Calculations on VMnFe₄ [P-6m2] ((0001) biaxial strain, ε∥ = +3%, ε⊥ = 0) with rev-vdW-DF2 (remark: doubtful) yield a largest single-site spin moment (m_max) of 3.079 μB. Calculations on EuPbSeTe [R3m] (-1.5% biaxial strain in the (0001) plane) with GGA-PBEsol yield a largest single-site spin moment (m_max) of 6.613 μB, a strain energy per atom of 2.778 meV per atom and a mean in-plane stress (negative in compression) of -0.915 GPa. Calculations on Ba₃CuVO₆ [C2/c] with r²SCAN yield a largest single-site spin moment (m_max) of 0.970 μB. Calculations on Ca₂LaRuO₆ [R-3] (fixed Ba₂LaRuO₆ cell) with RPBE yield a largest single-site spin moment (m_max) of 1.977 μB. Calculations on MoMg [Pm-3m] (fixed TiMg cell) with GGA-PBE (remark: doubtful) yield a largest single-site spin moment (m_max) of 1.124 μB. Calculations on MnCu₂Hf₂F₁₄ [P1] with PBE+U yield a largest single-site spin moment (m_max) of 4.630 μB. With GGA-PBE, we obtain for LaGdCuO₄ [I4mm] (+1.5% equibiaxial strain in (001)) a largest single-site spin moment (m_max) of 6.769 μB, a strain energy per atom of 6.151 meV per atom and a mean in-plane stress (negative in compression) of 4.911 GPa. Calculations on MgCoTi₂O₆ [R3] (uniaxial strain ∥ [1-100]: +1.2%) with RPBE yield a largest single-site spin moment (m_max) of 2.582 μB. Calculations on Pb2FeTaO6 [P4/mmm] with HSE (remark: not the ground state) yield a largest single-site spin moment (m_max) of 4.258 μB. Measurements on Pb2FeTaO6 (alloy, R3m) find an ordered moment of 3.08 μB (for Fe, 10 K, neutron powder diffraction). With PBE+U, we obtain for CsV₃NbO₉ [Pmn2₁] a largest single-site spin moment (m_max) of 1.080 μB. Calculations on MnCl₂ [C2/m] with LDA (VWN)+U yield a largest single-site spin moment (m_max) of 4.601 μB. With GGA-PBE, we obtain for La2Ni2ZnB2 [C2/c] a largest single-site spin moment (m_max) of 0.000 μB.